DFT results

TiVO4 (Cmmm); DFT (PBE); volume per atom: 10.4 Å³/atom
HfTiO4 (P21/m); MACE-MPA-0 (machine-learned potential); enthalpy of formation: -3.39 eV/atom; vs experiment: HfTiO4 (orthorhombic alpha-PbO2 type, disordered, Pbcn): formation enthalpy = -2034 kJ/mol (powder, 298 K, oxide-melt solution calorimetry with tabulated oxide enthalpies)
Ga4As3Bi (Pmm2, orthorhombic), Si on the As site (site 1 of 2), doped with 8.33% silicon; DFT (PBEsol); length of lattice vector a: 4.050 angstrom; lattice parameter b: 8.246 angstrom; cell parameter along the c axis: 5.886 angstrom; ⟨d⟩ from the doped site to its 4 NNs: 2.397 angstrom; relative change in volume per atom: -0.523 %
monoclinic hafnium(IV) oxide (P2_1/c, monoclinic), (001) surface, slab thickness = 5.3 Å; DFT (PBE); conduction band minimum below the vacuum level: 2.75 eV; vs experiment: HfO2 (phase not stated): electron affinity = 2.7 eV